Calculated properties

- Sn₃Ge₂Si [Cm, No. 8], -2.4% uniaxial deformation along [100]: PET-MAD-S 1.6 (machine-learned potential) strain-induced change in total energy 4.205 meV/atom, σ (uniaxial, tension positive) -2.024 GPa
- Sn2SSe [Amm2]: LDA electron band mass 0.21 m0
- Sc₂CdSe₄, two-dimensional structure: HSE06 calculated band gap 2.08 eV
- Al₆PAs₃Sb₂ [Pmm2, No. 25], -2.4% uniaxial deformation along [010]: LDA d_max from Al to its first coordination shell 2.603 Å, mean lateral strain ε_lat 0.638 %
- CSi₃ [P4̄m2, No. 115], under an applied pressure of 6 GPa: Tersoff (force field) (remark: without LO-TO splitting) highest optical phonon frequency at Γ 922 1/cm
- BiKO₂ [R3̄m, No. 166]: SevenNet-0 (machine-learned potential) K0 57 GPa
- Zr4CP4 [I4/mmm]: MACE-MPA-0 (machine-learned potential) atomic volume 24.4 Å^3/atom
- NiCo₄Si₁₀ [Immm, No. 71], (001) biaxial strain, ε = +0.8%: r2SCAN calculated band gap 0.00 eV
- AlScO₃ [R3c, No. 161]: PBEsol static εr 15.3
- cubic TiPbO₃: PET-OMAD-S (machine-learned potential) Hill shear modulus 91.62 GPa, aggregate Young's modulus Y (VRH) 234.2 GPa, single-crystal elastic constant C11 294.8 GPa, single-crystal elastic constant C12 116.6 GPa, single-crystal elastic constant C44 93.35 GPa; vs experimental value: C11 234 GPa (cubic paraelectric, 783 K), C44 62 GPa (cubic paraelectric, 783 K); TiPbO3 (P4mm): Young's modulus 81 GPa (298 K)
- alpha-AlLiO₂: GW (G₀W₀@PBE) calculated minimum direct band gap 9.017 eV
- CuGaInO₄ [R3m, No. 160], +0.75% uniaxial deformation along [112̄0]: PBE lattice constant a 3.424 Å, cell parameter along the c axis 24.85 Å, mass density 6.127 g cm⁻³, mean nearest-neighbour distance 1.996 Å, d_min(Cu–first shell) 1.989 Å, d_max from Cu to its first coordination shell 2.158 Å
- Mg2GeZnO4 [P4mm]: SevenNet-l3i5 (machine-learned potential) K0 40 GPa
- SbSeI [Pnma, No. 62], (100) biaxial strain, ε = -2.4%: PBE+D3(BJ) lattice constant a 8.773 Å, unit cell dimension b 4.009 Å, cell parameter along the c axis 10.15 Å, mass density 6.095 g cm⁻³, mean nearest-neighbour distance 2.814 Å, d_min(Sb–first shell) 2.655 Å; vs experimental value: SbSeI (Pnma): a = 8.698, b = 4.127, c = 10.412 Å (diffraction, on the paper's own axes); unstrained SbSeI (Pnma): density 5.88 g/cm³ (298 K, X-ray)
- Pt₃Ge [C2/m, No. 12]: PBE (remark: doubtful) N(E) within ~0.2 eV of EF 0.252 states/eV per atom
- Mo₄S₇Se [P3m1, No. 156], (0001) biaxial strain, ε = -3%: GFN1-xTB (tight binding) (remark: doubtful: it relaxed to a cell whose proportions differ from the given one's by over 8%) atomic volume 17.3 Å^3/atom
- Pt [Fm-3m]: PBE atomic volume 15.6 Å^3/atom; vs experimental value: volume 15.09 Å³/atom (diffraction)
- TlAgTeO₃ [Iba2, No. 45]: r2SCAN electron band mass 0.57 m0
- Al4P2AsSb [P-42m]: r2SCAN atomic volume 23.1 Å^3/atom
- PbPdCo2O4 [P2/m], +1.5% uniaxial strain along [010], other dimensions held: PBEsol calculated band gap 0.00 eV
- Mo₃TiCN₃ [P3m1, No. 156], (0001) biaxial strain, ε = +0.8%: PBEsol N(E) within ~0.2 eV of EF 0.317 states/eV per atom, strain-induced change in total energy 2.782 meV/atom, avg. in-plane stress (+ = tension) 5.701 GPa
- Ti₂Ni₂MgO₈ [Cmce, No. 64]: PBE+U net spin moment 0.15 Bohr magnetons per atom
- Gd2Fe15Pt2B3 [R-3m]: PBE+U net spin moment 0.74 Bohr magnetons per atom
- wolframite-type TaScO₄ [P2/c, No. 13]: SevenNet-0+D3(BJ) (machine-learned potential) enthalpy of formation -3.29 eV per atom